With r2SCAN+rVV10, we obtain for Tl2CdCl8 (C2/m, No. 12) a net spin moment of 0.00 Bohr magnetons per atom.

Calculations on Gd2BiI2 (P-3m1, No. 164) with r2SCAN+rVV10 yield a net spin moment of 0.00 Bohr magnetons per atom.

With r2SCANh, we obtain for Ag16Be7CrGe8S32 (I-4, No. 82) (remark: the magnetic order is undecided) a net spin moment of 0.06 Bohr magnetons per atom.

Calculations on CsAg2AuTe2 (C2/m, No. 12) with r2SCAN+rVV10 yield a net spin moment of 0.00 Bohr magnetons per atom.

With r2SCAN, we obtain for Hf3O3N2 (Cmcm, No. 63) a net spin moment of 0.00 Bohr magnetons per atom.

Calculations on MnSnTeO6 (P321, No. 150) with HSE06 (remark: the magnetic order is undecided) yield a net spin moment of 0.00 Bohr magnetons per atom. In the lab, it shows a saturation moment per atom of 0.5444 μB (chiral trigonal, MnSb2O6 type, powder, 2.5 K, pulsed-field magnetisation).

Calculations on Ti2MoB2 (P4/mbm, No. 127) with r2SCAN yield a net spin moment of 0.00 Bohr magnetons per atom.

With r2SCAN, we obtain for strontium aluminate (R-3m, No. 166) a net spin moment of 0.00 Bohr magnetons per atom.

With r2SCAN+rVV10, we obtain for LiCu4Zn8 (I4/mmm, No. 139) a net spin moment of 0.00 Bohr magnetons per atom.

Calculations on HfRhGe (Pnma, No. 62) with r2SCAN yield a net spin moment of 0.00 Bohr magnetons per atom.

With r2SCAN, we obtain for stannite Ag2ZnSiS4 a net spin moment of 0.00 Bohr magnetons per atom.

With r2SCAN, we obtain for Al4Sb3N (P-43m) a net spin moment of 0.00 Bohr magnetons per atom.